First-principles data

When SbAs (Pmna, #53) is calculated with r2SCAN+rVV10, the bulk modulus is 25 GPa.
When Y4Mn3Co3Al2 intermetallic (P-6m2, #187) is calculated with r2SCAN meta-GGA, the bulk modulus is 74 GPa.
When the titanium molybdenum nitride TiMo2N4 (Pnnm, #58) is calculated with r2SCAN meta-GGA, the bulk modulus is 269 GPa.
When Gd4MgMnCr2O12 (P-1, #2) is calculated with r2SCAN+U, the bulk modulus is 186 GPa.
When BaCuO2 (Cmcm) is calculated with r2SCAN+U, the bulk modulus is 78 GPa. Experiment gives BaCuO2 (Im-3m) a bulk modulus of 114 GPa.
When Y4Cu2MnFeO10 (Pm, #6) is calculated with r2SCAN+U, the bulk modulus is 142 GPa.
When Hf2ZrTaFe8 intermetallic (P3m1, #156) is calculated with r2SCAN meta-GGA, the bulk modulus is 153 GPa.
We ran DFT (PBEsol) on LiZr10CoPd10Pb10 (C222, #21) and found that its bulk modulus is 121 GPa.
We ran r2SCAN meta-GGA on the tungsten nickel boride WNiB (Pnma, #62) and found that its bulk modulus is 336 GPa.
When Ag2SeO2 (R-3m) is calculated with r2SCAN meta-GGA, the bulk modulus is 43 GPa.
When B20 FeGe is calculated with r2SCAN meta-GGA, the bulk modulus is 106 GPa. Measurements on it find a bulk modulus of 147 GPa (cubic B20, 82 K, high-pressure synchrotron powder diffraction).
When the lanthanum copper iron oxide La2CuFeO6 (P21/c, #14) is calculated with r2SCAN+U, the bulk modulus is 164 GPa.
When SrCo2Rh3 intermetallic (P6/mmm, #191) is calculated with r2SCAN meta-GGA, the bulk modulus is 136 GPa.
We ran r2SCAN meta-GGA on L21 Ni2VAl and found that its bulk modulus is 201 GPa.
When Cs4Rb4AuTl6In5 (R-3, #148) is calculated with r2SCAN+rVV10, the bulk modulus is 14 GPa.
When the iron indium oxide Fe4In2O9 (R-3c, #167) is calculated with r2SCAN+U, the bulk modulus is 189 GPa.
When the vanadium tungsten oxide V2WO8 (Cm, #8) is calculated with r2SCAN meta-GGA, the bulk modulus is 95 GPa.
When Hf2Os5Al3 intermetallic (R-3m, #166) (spin-unpolarized) is calculated with r2SCAN meta-GGA, the bulk modulus is 241 GPa.
We ran r2SCAN+rVV10 on 1T-VS2 and found that its bulk modulus is 42 GPa.
When Y2Fe3Ru (R-3m) is calculated with DFT (PBEsol), the bulk modulus is 133 GPa.
When Li3Co2Pt7Ga4 intermetallic (P4/nmm, #129) is calculated with DFT (PBEsol), the bulk modulus is 181 GPa.
We ran r2SCAN meta-GGA on MnOs2B2 (P-3m1) and found that its bulk modulus is 244 GPa.
When CdCoMn2Ti2O8 (Imm2, #44) is calculated with r2SCAN+U, the bulk modulus is 153 GPa.
When rutile FeF2 is calculated with r2SCAN+U, the bulk modulus is 108 GPa. In experiments on it, the bulk modulus is 99.6 GPa (rutile, isothermal, ultrasonic).
When the cesium cerium oxide Cs2CeO3 (Cmc21, #36) is calculated with r2SCAN+rVV10, the bulk modulus is 40 GPa.
We ran r2SCAN+D4 on Hf2SBr2 (P63/mmc, #194) and found that its bulk modulus is 47 GPa.
When HoCrO4 (P21/c) is calculated with r2SCAN meta-GGA, the bulk modulus is 120 GPa.
When Sc2Ge2NF13 (P-1, #2) is calculated with r2SCAN+rVV10, the bulk modulus is 36 GPa.
When Fe15ScO24 (R-3) is calculated with r2SCAN+U, the bulk modulus is 200 GPa.
We ran r2SCAN meta-GGA on the manganese gallium germanide Mn4GaGe (P-6m2, #187) and found that its bulk modulus is 88 GPa.
We ran r2SCAN meta-GGA on the manganese palladium hydride MnPd4H (P4/mmm, #123) and found that its bulk modulus is 165 GPa.
When the zirconium bromide ZrBr4 (P2/c, #13) is calculated with r2SCAN+rVV10, the bulk modulus is 13 GPa.